* ZnWO$_{4}$ in P2$_{1}$/c: r2SCAN meta-GGA bulk modulus B$_{0}$ 185 GPa; vs lab value: ZnWO4 (wolframite, P2/c): bulk modulus = 145 GPa (powder, high-pressure x-ray diffraction)
* Hf$_{3}$Pt$_{12}$Au in P4/mmm: r2SCAN meta-GGA partial DOS of Hf 5d states at E$_{F}$ per eV and Hf atom 0.15, partial DOS of Pt 5d states at E$_{F}$ per eV and Pt atom 0.56, partial DOS of Au 5d states at E$_{F}$ per eV and Au atom 0.26
* RbCdFe$_{2}$Br$_{8}$ in C2/m: r²SCAN+U+rVV10 partial DOS of Cd 4d states at E$_{F}$ per eV and Cd atom 0.008, partial DOS of Fe 3d states at E$_{F}$ per eV and Fe atom 2.01, partial DOS of Br 4p states at E$_{F}$ per eV and Br atom 0.19
* BaSnO$_{3}$ in R-3: r2SCAN meta-GGA basal-plane hole effective mass 3.7 m_0, hole effective mass along the c axis 2.4 m_0
* Na$_{4}$TlY$_{3}$O$_{8}$ in R-3m: r2SCAN meta-GGA splitting of the top two valence bands 0.16 eV
* LiTlCe2S4 in Cmcm: HSE06 hybrid DFT calculated smallest valence-to-conduction band separation at the same k-point 2.66 eV
* FrCuScF6 in Imma: r2SCAN meta-GGA density-of-states mass of conduction electrons 11 m_0, effective density of states at the conduction band edge at 300 K 9.5e+20 cm⁻³, separation between the lowest conduction band and the next one of the same spin 3.13 eV, hole mass 8.0 m_0, m$_{h}$* (DOS) 10 m_0, effective density of states in the valence band at 300 K 8.1e+20 cm⁻³
* Ag2HgSI2 in Cmc21: r²SCAN+rVV10 shifted to the HSE06 gap calculated onset energy in excess of the band gap E$_{g}$ 0.11 eV, energy at which direct absorption first reaches 10 per micrometre 3.48 eV, linear absorption coefficient (direct transitions, 589 nm) 0.00 per μm, η$_{max}$ of an ideal 0.5 μm thick solar cell (direct transitions only) 12.0 %
* Na$_{2}$ZnSn$_{2}$S$_{6}$ in Fdd2: r²SCAN+rVV10 average Na Bader charge 0.87 e, average Zn Bader charge 0.95 e, average Sn Bader charge 1.58 e, average S Bader charge -0.98 e
* NiRhB in Fdd2: r2SCAN meta-GGA enthalpy of formation -0.3 eV per atom
* Li3Pb2NpS6 in C2/m: r2SCAN meta-GGA electron effective mass along a 8.1 m_0, m$_{e}$*[010] 37 m_0
* BaCd$_{2}$As$_{2}$S$_{6}$ in Cmce: r²SCAN+rVV10 hole effective mass along the c axis 0.76 m_0, m*$_{h}$,a 1.5 m_0, hole effective mass along [010] 2.6 m_0
* La$_{3}$CuZn in Cmcm: r2SCAN meta-GGA atomic volume 28 Å³/atom
* Mg4Rh2PtAu in R-3m: r2SCAN meta-GGA (remark: metallic, and in good metals electrons carry most of the heat) K/G 1.88, longitudinal sound velocity 4.76 km/s, speed of sound (transverse waves) 2.66 km/s, average acoustic velocity 2.96 km/s, Debye temp. 355 K, κ$_{L}$,min 0.91 W m⁻¹ K⁻¹
* CsHgPuSe$_{3}$ in Cmcm: r²SCAN+rVV10 energy separation between the spin-up and spin-down valence band maxima 1.17 eV, opposite-spin conduction band edge above the CBM 0.22 eV
* Nb$_{2}$SiS$_{10}$ in P2$_{1}$2$_{1}$2: r²SCAN+rVV10 G 11.2 GPa, Young's modulus 27.7 GPa, Poisson's ratio 0.24, density ρ 2.77 g/cm^3, bulk modulus of elasticity 13.3 GPa, A$_{U}$ 3.3